Computed values

[DFT-HSE06] TlRbTe (space group P21/m, monoclinic): computed band-gap energy = 1.6 eV
[DFT-PBE] FeHf(BO3)2 (space group R-3): density = 5.68 g/cm3, signed distance to the hull of all other phases (positive above) = 62 meV/atom, E_coh = 6.64 eV/atom
[r2SCAN+rVV10] Heusler SnHgBa2: rigidity modulus = 20 GPa, Young's modulus E = 49 GPa
[DFT-PBE] lanthanum dibromide (LaBr2) (space group P63/mmc, hexagonal): E_form = -1.8 eV/atom
[DFT-HSE06] scheelite-type ZnCaF4: computed smallest valence-to-conduction band separation at the same k-point = 7.75 eV
[DFT-HSE06] SnTaK3As4 (space group P21, monoclinic): computed smallest valence-to-conduction band separation at the same k-point = 1.38 eV
[DFT-r2SCAN] Gd3CuSiS7 (space group P63): density = 5.31 g/cm3, signed distance to the hull of all other phases (positive above) = -48 meV/atom, E_coh = 5.20 eV/atom
[r2SCAN+rVV10] CaNaC9 (space group P-3m1, trigonal): magnetic moment per atom = 0.0 μB/atom
[r2SCAN0] MgCs2F4 (space group I4/mmm, tetragonal): magnetic moment per atom = 0.0 μB/atom
[DFT-r2SCAN] Ni4YSi (space group P6/mmm, hexagonal): V/N = 14 Å³ per atom
[TASK] calcium metaborate (CaB2O4) (space group C2/c, monoclinic): computed offset of the lowest direct gap above the band gap from the TASK meta-GGA = 0.15 eV
[DFT-r2SCAN] Al4Ir4Ce (space group P4/nmm, tetragonal): density = 11.62 g/cm3, signed distance to the hull of all other phases (positive above) = -2 meV/atom, E_coh = 6.21 eV/atom, density of states at the Fermi energy = 0.43 per eV per atom
[DFT-r2SCAN] HfNiGa (space group Pnma): V/N = 15 Å³ per atom
[DFT-PBE] Li2ZnH4 (space group Fd-3m): computed band-gap energy = 2.6 eV
[DFT-PBE] ZrRb4S4 (space group P-421c, tetragonal): V/N = 36 Å³ per atom
[r2SCAN+U] PdMnRb2Cl6 (space group P4/mmm, tetragonal): computed band-gap energy = 0.9 eV
[DFT-PBE] Ni2KP (space group Pmmn, orthorhombic): density = 3.99 g/cm3, signed distance to the hull of all other phases (positive above) = 16 meV/atom, E_coh = 3.84 eV/atom, density of states at the Fermi energy = 0.31 per eV per atom
[DFT-r2SCAN] Ni3Fe2Y (space group Cmmm, orthorhombic): magnetic moment per atom = 1.1 μB/atom
[the learned potential PET-OMATPES, at its own relaxed structure and not DFT's] TiRh2MnTe6 (space group P-31c, trigonal): equilibrium volume predicted by a machine-learned interatomic potential = 25.40 Å³ per atom, MLIP formation energy (MLIP-relaxed structures) = -0.595 eV/atom, ΔE_MLIP vs. competing phases (all phases MLIP-relaxed) = 32 meV/atom
[DFT-r2SCAN] PtLaO3 (space group P21/c, monoclinic): density = 9.34 g/cm3, signed distance to the hull of all other phases (positive above) = 49 meV/atom, E_coh = 5.82 eV/atom
[PBEsol+DMFT at 600 K with a fixed double counting, paramagnetic] MgFeInS4 (space group Imma), double counting: fixed, kelvin: 600: maximum single-axis long-lived local moment of the paramagnetic phase from DMFT = 3.4 μB, largest equal-time local moment along one axis in DMFT = 3.53 μB
[r2SCAN+rVV10] ordered InSb0.5As0.5 (space group P-4m2, tetragonal): V/N = 31 Å³ per atom
[DFT-r2SCAN] ordered Na2.5Li0.5Sb (space group P-6m2, hexagonal): E_form = -0.6 eV/atom
[r2SCAN+rVV10] CdCaSrSb2 (space group Cmc21, orthorhombic): V/N = 31 Å³ per atom
[DFT-r2SCAN] In8RhHf2 (space group P4/mmm, tetragonal): magnetic moment per atom = 0.0 μB/atom
[DFT-r2SCAN] NiK2H6 (space group P-3m1, trigonal): density = 1.98 g/cm3, signed distance to the hull of all other phases (positive above) = 50 meV/atom, E_coh = 2.49 eV/atom
[DFT-r2SCAN] IrHfB (space group Pnma, orthorhombic): V/N = 13 Å³ per atom
[DFT-PBE] Cu2SrSiSe4 (space group Ama2, orthorhombic): computed band-gap energy = 1.1 eV
[DFT-r2SCAN] CrCl2 (space group Pnnm): V/N = 23 Å³ per atom [experimental value: volume 22.88 Å³/atom (diffraction)]
[DFT-r2SCAN] OsHfSi (space group Ima2, orthorhombic): computed band-gap energy = 0.0 eV
[DFT-PBE] Heusler SnPd2Dy: E_form = -0.9 eV/atom
[DFT-r2SCAN] double perovskite AgTlCs2Cl6: magnetic moment per atom = 0.0 μB/atom